tetragonal ordered Ba0.25Sr0.75HfO3 (P4/mmm); MACE-MPA-0 (machine-learned potential); atomic volume 14.4 Å³/atom
PrMnSi (P4/nmm); PBEsol; net magnetic moment μ 1.29 Bohr magnetons per atom
monoclinic ordered Al2As0.5Sb0.5Bi (P2/m); r2SCAN; average distance from the Al site to its 6 nearest neighbors 2.870 Å
Au2SnSb (R-3m), -1.5% biaxial strain in the (11-20) plane; PBEsol (remark: without LO-TO splitting); highest phonon wavenumber at q = 0 (without LO–TO splitting) 137 cm⁻¹
ZnZrRuRh (F-43m); HSE06; C44 86.61 GPa; ν_VRH 0.315; aggregate compressional wave velocity VP 5.503 km s⁻¹; speed of sound (shear waves, polycrystal) 2.861 km s⁻¹; θD^el 384.1 K
tetragonal LaBiO2Se (I4mm); SCAN+rVV10; harmonic mean of the directional hole effective masses 1.123 m₀
Zr2Se (P-3m1); LDA; mean density of states in a window of roughly ±0.2 eV centred on EF 0.394 states/eV per atom; average band velocity magnitude at EF 3.262 10⁵ m/s
rhombohedral In2GeS (R-3m); PET-MAD-S 1.6 (machine-learned potential); Voigt–Reuss–Hill shear modulus 21.29 GPa; E_VRH 57.12 GPa; C11 86.51 GPa; C12 52.04 GPa; C13 40.39 GPa; C33 102.5 GPa
monoclinic ordered La2Si1.5Ge0.5O7 (Pm); PBEsol; E_form -3.10 eV/atom
TiAuAl (F-43m); r2SCAN; harmonic mean of the directional hole effective masses 1.630 m₀
TiZr3N4 (Pmmm); PBEsol+DMFT; maximum dynamically screened moment of a d shell in the paramagnetic state 0.114 μ_B; maximum instantaneous local moment of a d shell 1.431 μ_B; quasiparticle mass renormalization 1.095
monoclinic Rb2ZrF4Cl2 (C2/m), keeping the Rb2TiF4Cl2 lattice; DD-RSH-CAM; calculated minimum direct energy gap 9.377 eV
hexagonal barium nickel trioxide (BaNiO3) (P63mc), uniaxial strain ∥ [1-100]: +0.8%; PBEsol; calculated energy band gap 1.07 eV
tetragonal CaZn3Te4 (P-4m2); HSE06; calculated energy band gap 2.13 eV
trigonal ScZrSnN (P-3m1); HSE06; calculated energy band gap 0.00 eV
tetragonal CoAuSn4 (P4/mmm); mBEEF; atomic volume 21.6 Å³/atom
NbPdSi (P-62m); HSE06; mean density of states in a window of roughly ±0.2 eV centred on EF 0.649 states/eV per atom
tetragonal YMn2Si2 (I4/mmm), keeping the ScMn2Si2 lattice; HSE06; calculated energy band gap 0.00 eV
Mg3Cu2Ag3 (P-62m); TPSS; calculated energy band gap 0.00 eV
rock salt indium(II) selenide (Fm-3m), uniaxial strain ∥ [001]: +3%; PBEsol (remark: without LO-TO splitting); highest phonon wavenumber at q = 0 (without LO–TO splitting) 115 cm⁻¹; vs lab value: unstrained InSe (gamma (layered), R3m): highest zone-centre phonon 227 cm⁻¹ (Raman)
orthorhombic WMoIrCo (Pmmm), under biaxial strain of +2.4% in the (001) plane; HISS; calculated energy band gap 0.00 eV
trigonal CsKPF6 (P3m1); HSE06 (remark: without LO-TO splitting); highest phonon wavenumber at q = 0 (without LO–TO splitting) 546 cm⁻¹
tetragonal LiBa2SbO (P4/mmm); PBEsol; Voigt–Reuss–Hill shear modulus 29.65 GPa; E_VRH 72.98 GPa; C11 93.09 GPa; C12 22.27 GPa; C13 30.41 GPa; C33 59.48 GPa
TiMoCu (P4/nmm), -1.5% biaxial strain in the (100) plane; LAK; calculated energy band gap 0.00 eV
cubic HfWCu4 (F-43m); HSE06 (remark: doubtful); lowest ω_opt(Γ) (< 0 if imaginary) 105.0 cm⁻¹
stannite-type copper zinc tin selenide; B3PW91; calculated energy band gap 0.94 eV; vs lab value: Cu2ZnSnSe4 (I-4): band gap 1.04 eV
trigonal CrTiSi3C5 (P3m1); N12; lowest ω_opt(Γ) (< 0 if imaginary) 81.96 cm⁻¹
Ga2SeS (P3m1), +1.5% uniaxial strain along [1-100]; vdW-DF2 (remark: without LO-TO splitting); highest phonon wavenumber at q = 0 (without LO–TO splitting) 296 cm⁻¹; vs lab value: unstrained GaSe0.5S0.5 (alloy, layered hexagonal, P63/mmc): highest zone-centre phonon 340 cm⁻¹ (Raman spectroscopy)
rhombohedral ordered Mg0.25Cd0.5Zn0.25Te (R3m); r2SCAN+SOC; atomic volume 33.2 Å³/atom
cubic LaNiBi (F-43m); LDA; calculated energy band gap 0.42 eV
trigonal LiPd2Cu9 (P-3m1); HSE06; mean density of states in a window of roughly ±0.4 eV centred on EF 0.218 states/eV per atom; Voigt–Reuss–Hill shear modulus 40.02 GPa; E_VRH 107.8 GPa; highest zone-center phonon frequency of the computed cell 371.1 cm⁻¹; formation energy referenced to the Pm-3m phases of PdCu3 and LiCu3 -14.06 meV/atom; ν_VRH 0.347
tetragonal SrMnCoP2 (I-4m2); r2SCAN (remark: without LO-TO splitting); highest phonon wavenumber at q = 0 (without LO–TO splitting) 432 cm⁻¹